Simulation summary

- BaRu2AsP (I4mm): r²SCAN-L E_f -0.88 eV atom⁻¹
- GeBiTe₃ (R-3): HSE06+D3(BJ) calculated band-gap energy 0.63 eV
- MoAl₃ (P6₃/mmc): EAM (force field) cell volume per atom 17.2 Å³ per atom; vs observed: MoAl3 (Cm): volume = 15.11 Å³/atom (diffraction)
- C14H14N4Se4 (P-1): vdW-DF3-opt2 cell volume per atom 11.3 Å³ per atom
- Ti4GaC2S (P-6m2): MACE-MPA-0 (machine-learned potential) (remark: without LO-TO splitting) ω_max(Γ) 514 cm⁻¹
- NiAgCu₁₂Ge₂ (Imm2), biaxially strained by -2.4% in the (001) plane: DFT-PBEsol N(E) within ~0.4 eV of E_F 0.336 states/eV per atom, energy difference ΔE with respect to the unstrained lattice 11.15 meV atom⁻¹, avg. in-plane stress (+ = tension) -5.991 GPa
- ordered Ga₀.₃₇₅Al₀.₆₂₅N (P1), P1 ordering, 50% unlike pairs: SevenNet-0+D3(BJ) (machine-learned potential) E_f -1.21 eV atom⁻¹
- ordered In₀.₄Ga₀.₆P (Imm2): MACE-MPA-0 (machine-learned potential) G_VRH 36.54 GPa, E_Hill 94.17 GPa, ν_H 0.289, hardness (Vickers, empirical estimate) 5.517 GPa, polycrystalline longitudinal sound velocity 5.375 km s⁻¹, polycrystalline shear wave velocity 2.930 km s⁻¹
- Ir₄HgAl₃ (P4/mmm): MACE-MPA-0 (machine-learned potential) (remark: doubtful: it relaxed to a cell whose proportions differ from the given one's by over 8%) cell volume per atom 14.8 Å³ per atom
- C₃H₈ClNO₄ (P2₁/c), P = 1 GPa: rVV10 electron effective mass 1.48 m0
- Cd₂SnSSe₂ (P-3m1): DFT (r2SCAN) E_f -0.57 eV atom⁻¹
- A15 V₃Pd, ε_[111] = +1.5%, uniaxial: PET-OMAD-S (machine-learned potential) energy difference ΔE with respect to the unstrained lattice 1.857 meV atom⁻¹, longitudinal stress in uniaxial tension (+) or compression (−) 2.959 GPa
- In₂Al₄As₅Sb (P3m1), biaxially strained by +0.5% in the (0001) plane: DFT (r2SCAN) hole effective mass (harmonic mean over directions) 0.262 m0, energy difference ΔE with respect to the unstrained lattice 0.571 meV atom⁻¹, avg. in-plane stress (+ = tension) 0.719 GPa
- MnIr₂Al₃ (P4/mmm): MACE-MPA-0 (machine-learned potential) (remark: without LO-TO splitting) ω_max(Γ) 345 cm⁻¹
- delta-AuSn (P6₃/mmc), ε_[0001] = -1.5%, uniaxial: DFT-PBEsol (remark: doubtful) energy difference ΔE with respect to the unstrained lattice 2.350 meV atom⁻¹
- Li₂UF₈ (I4/mmm): DFT-PBEsol calculated band-gap energy 2.63 eV
- Bi5SbS4Te5 (P3m1), -1% biaxial strain in the (0001) plane: HSE06+D3 cell parameter a 4.150 Å, cell parameter along the c axis 30.34 Å, density 7.092 g/cm³, mean nearest-neighbour distance 2.906 Å, shortest Te nearest-neighbour distance 2.945 Å, longest Te bond length in the first coordination shell 3.225 Å
- B₂O₃-I, ε_[0001] = -1.5%, uniaxial: DFT (r2SCAN) energy difference ΔE with respect to the unstrained lattice 0.703 meV atom⁻¹, longitudinal stress in uniaxial tension (+) or compression (−) -1.002 GPa
- N₂O (Pnma), P = 6 GPa: r²SCAN+D3(BJ) (remark: doubtful) hole effective mass (harmonic mean over directions) 2.793 m0
- YAu₄Ag₂ (I4/mmm), biaxially strained by +2% in the (001) plane: DFT-PBEsol N(E) within ~0.2 eV of E_F 0.513 states/eV per atom, energy difference ΔE with respect to the unstrained lattice 8.535 meV atom⁻¹, avg. in-plane stress (+ = tension) 3.701 GPa
- Pd₇In (I4/mmm): DFT-PBEsol N(E) within ~0.2 eV of E_F 1.279 states/eV per atom
- CsRbLa2O4 (P-6m2), -3% uniaxial strain along [1-100]: WC calculated band-gap energy 2.93 eV
- Pt₂Mg₃ (P-3m1): PET-OMat-S (machine-learned potential) E_f -0.71 eV atom⁻¹
- SeO₂Cl₂ (Fdd2): HSE06+D3(BJ) cell volume per atom 22.9 Å³ per atom
- Mn₆Al₂BC (R-3m): PET-OMat-S (machine-learned potential) cell volume per atom 11.3 Å³ per atom
- MgCa (Pm-3m): hybrid DFT (HSE06) polycrystalline longitudinal sound velocity 5.201 km s⁻¹, polycrystalline shear wave velocity 2.981 km s⁻¹, θ_D from elastic constants 311.7 K
- K₂ZnCl₄ (C2/m): DFT-PBEsol cell volume per atom 24.8 Å³ per atom; vs observed: K2ZnCl4 (Pna21): volume = 28.69 Å³/atom (diffraction)
- CO2 (Fm-3m), at 6 GPa: DFT (r2SCAN) (remark: doubtful: it includes the strain energy of another functional's geometry) enthalpy relative to the Cmce phase 3683 meV atom⁻¹
- EuCuSBr (P4/nmm): DFT-PBEsol N(E) within ~0.2 eV of E_F 2.409 states/eV per atom, degree of spin polarisation around E_F 98.29 %, largest atomic spin magnetic moment 6.578 μB
- V₆C₃N (R3): DFT-PBEsol cell volume per atom 9.9 Å³ per atom
- P₈Te₉ (R-3m): r²SCAN+D3(BJ) density 5.654 g/cm³, mean nearest-neighbour distance 2.712 Å, cell parameter a 3.868 Å, cell parameter along the c axis 94.93 Å, d_avg (Te site to first-shell neighbours) 2.788 Å
- ZrNi₂Sb (P6₃/mmc): MS-B86bl calculated band-gap energy 0.00 eV